First-principles data

We ran r²SCAN on tetragonal WO3 [P4/ncc] and found that its average volume per atom is 14 A^3/atom. In the lab, it shows a volume of 13.74 Å³/atom (diffraction).
When the tantalum niobium silicide Ta2NbSi6 [No. 21] is calculated with GGA-PBEsol, the average volume per atom is 14 A^3/atom.
When intermetallic Y2In [No. 194] is calculated with PBE+rVV10L, the average volume per atom is 28 A^3/atom. Measurements on it find a volume of 28.26 Å³/atom (diffraction).
When dilithium oxide [No. 224] is calculated with GGA-PBEsol, the average volume per atom is 12 A^3/atom. In experiments on Li2O (Fm-3m), the volume is 8.22 Å³/atom (diffraction).
We ran PBE+D4 on Al4Ba2AsP3 [No. 4] (-1.5% [100] uniaxial strain) and found that its average volume per atom is 24 A^3/atom.
When Al4PAs3 [No. 25] is calculated with CHGNet 0.3.0 (machine-learned potential), the average volume per atom is 23 A^3/atom.
When lead ferrotantalate [No. 123] ((001) plane strained biaxially by +1.6%) is calculated with r²SCAN (remark: not the ground state; doubtful), the average volume per atom is 13 A^3/atom.
We ran MACE-MPA-0 (machine-learned potential) on L12 Ag3Mg ((001) plane strained biaxially by +1%) and found that its average volume per atom is 18 A^3/atom. As measured, unstrained Ag3Mg (Pm-3m) has a volume of 17.34 Å³/atom (diffraction).
We ran PET-OMat-S (machine-learned potential) on cesium hexaiodotellurate(IV) [No. 225] and found that its average volume per atom is 49 A^3/atom.
When the platinum nickel germanide Pt4Ni2Ge3 [No. 38] (+1% [001] uniaxial strain) is calculated with GGA-PBEsol, the average volume per atom is 14 A^3/atom.
We ran GGA-PBEsol on the tantalum niobium phosphide TaNbP2 [No. 7] (Pc ordered phase, 75% dissimilar pairs) and found that its average volume per atom is 15 A^3/atom.
We ran DFT-LDA on intermetallic TaMnRuAl [No. 216] ((001) plane strained biaxially by -1.5%) and found that its average volume per atom is 13 A^3/atom.
We ran PET-OMat-S (machine-learned potential) on the lithium iron cobalt oxide Li2FeCoO4 [No. 119] and found that its average volume per atom is 9 A^3/atom.
We ran rigid-ion Morse (force field) on the magnesium zinc oxide MgZnO2 [No. 156] ((0001) plane strained biaxially by +1%) and found that its average volume per atom is 12 A^3/atom.
We ran r²SCAN on TaCu [Pm-3m] (started as P4/mmm) and found that its average volume per atom is 15 A^3/atom.
We ran GGA-PBE on the strontium calcium ruthenium oxide SrCaRu2O6 [No. 121] ((001) plane strained biaxially by +0.5%) and found that its average volume per atom is 12 A^3/atom.